Calculated properties

## Hf2Ta3NbC6 [Pm, #6], neutral Hf vacancy defect (site 2 of 2), 24-atom supercell, referenced to the pure elements
vdW-DF2 results
remark: doubtful: it includes the strain energy of another functional's geometry
defect formation enthalpy ΔHf: 4.5 eV

## Zn2ScGa3O8 [R-3m, #166]
DFT (PBEsol) results
computed band gap: 2.3 eV

## zinc orthosilicate (Zn2SiO4) [I-42d, #122], Ga dopant on a Si site, 1 out of 4
MACE-MPA-0 (machine-learned potential) results
ΔE_sub: 4.1 eV

## lonsdaleite germanium(11-20) slab, film thickness: 4.0 Å, termination: H
DFT-LDA results
E_vac − E_VBM: 5.5 eV

## Al2Ga2P2AsSb [Cm], (010) surface, 8.0 Å film
DFT (PBEsol) results
specific surface energy: 0.7 J/m²

## CoNiB2(010) slab [Amm2, #38], 4.4 Å thick layer
DFT (PBE) results
workfunction: 4.8 eV

## alpha-Hg3S2Cl2, Se dopant on a Cl site, dopant: Se, 25%
r2SCAN meta-GGA results
lattice constant a: 9.033 Å
average of the 3 shortest interatomic distances from the doping site: 2.781 Å
volumetric strain based on volume per atom: -0.604 %

## BiSbTe3 [C2/m, #12], atomically thin sheet, 1-layer-thick film
HSE06@PBE results
computed band gap: 1.3 eV

## In3AlGa2N6 [P31m, #157]
rSCAN results
remark: doubtful: it includes the strain energy of another functional's geometry
formation energy per atom: -0.5 eV/atom

## lithium gallium sulfide (LiGaS2) [I-42d, #122], (110) facet, 8.0 Å thick layer
optB88-vdW results
remark: doubtful: it includes the strain energy of another functional's geometry
specific surface energy: 0.7 J/m²

## Nb2W2SSe7 [P3m1], neutral Se vacancy (site 4 of 7), 48-atom cell
PBE+D3(BJ) results
density of states within about 0.4 eV of the Fermi energy: 0.336 states/eV per atom

## Al4SeS3 [P3m1, #156], neutral Al vacancy defect (site 3 of 4), supercell of 32 atoms
r2SCAN+D3(BJ) results
remark: doubtful
total spin magnetic moment of the cell: 0.122 μ_B
maximum local spin moment: 0.005 μ_B

## alpha-quartz GeO2 [P3221], (0001) surface, 5.8 Å film
HSE06@PBE results
computed Eg^dir: 3.793 eV
expt.: bulk GeO2 (hexagonal, quartz type, P3121): band gap = 6.6 eV

## Al2Cu(100) slab [C2/m, #12], 15.9 Å thick layer
PET-MAD-S 1.6 (machine-learned potential) results
specific surface energy: 1.3 J/m²

## InGa3As3Sb [Cm], (010) surface, 10.4 Å film
DFT (PBEsol) results
specific surface energy: 0.6 J/m²

## Li2MnFeAs2O8 [Pmc2_1, #26]
r2SCAN meta-GGA results
remark: not the ground state
net magnetization: 0.6 μ_B/atom

## BZO (BaZrO3) [I4/mcm, #140], N dopant on an O site (6-fold site), dopant: N, 16.7%
DFT (PBEsol) results
total spin magnetic moment of the cell: 1 μ_B
maximum local spin moment: 0.634 μ_B

## HfVSi4(010) slab [Amm2, #38], 7.1 Å thick layer
DFT (PBE) results
E_vac − E_VBM: 4.6 eV

## Sn3GeO8 [I-42m]
MACE-MPA-0+D3(BJ) (machine-learned potential) results
volume per atom: 11 A^3/atom

## Na8TiSiO8 [P1, #1]
DFT (PBEsol) results
average electron effective mass: 0.51 mₑ

## sinoite (disilicon dinitride oxide)
MACE-MPA-0 (machine-learned potential) results
Hill shear modulus: 93.40 GPa
aggregate Young's modulus Y (VRH): 225.3 GPa
VRH Poisson's ratio: 0.206
polycrystalline longitudinal elastic wave velocity vl: 9.620 km s⁻¹
transverse acoustic velocity vT in polycrystalline form: 5.851 km s⁻¹
θD from elastic constants: 836.1 K
expt.: shear modulus = 92 GPa (ceramic, hot-pressed), Young's modulus = 216.5 GPa (polycrystal, 100% dense, ultrasonic pulse-echo overlap and resonance), Poisson's ratio = 0.2 (ceramic, hot pressed with 5 wt% MgO, 99% dense)

## antimony tritelluride (Sb2Te3) [Immm, #71], Bi dopant on a Te site (site 2 of 4), dopant: Bi, 16.7%
DFT (PBEsol) results
lattice constant a: 4.340 Å
unit-cell parameter b: 6.288 Å
average of the 6 shortest interatomic distances from the doping site: 3.142 Å
volumetric strain based on volume per atom: 0.914 %

## TaNbC2 [P4/mmm], (110) surface, 4.4 Å film
DFT (PBEsol) results
specific surface energy: 1.9 J/m²

## ZrMoSe2Te2 [Pm, #6], neutral Se on the Te site (3-fold site), 24-atom supercell, referenced to the pure elements
PET-MAD-S 1.6 (machine-learned potential) results
remark: doubtful: it includes the strain energy of another functional's geometry
defect formation enthalpy ΔHf: -0.6 eV